First-principles data

ordered Cd0.5Zn0.5Se0.25S0.75 in C2 by r2SCAN -> hole effective mass mh* harmonically averaged over directions 0.378 m0
CoRh2Pt in I-4m2 by PBEsol+DMFT -> max. long-lived d moment (PM state) 1.341 Bohr magnetons, maximum instantaneous local moment of a d shell 1.842 Bohr magnetons, quasiparticle mass enhancement 2.322
cubic calcium zirconate in Pm-3m by PET-MAD-S 1.6 (machine-learned potential) -> V/N 13.9 Å^3/atom; vs expt.: volume = 12.99 Å³/atom (diffraction)
CaLiScIn in F-43m, constrained to the CaMgScIn lattice by MS2 -> DOS within ~0.2 eV of EF 0.678 states/eV per atom, ⟨vF⟩ 3.344 10⁵ m/s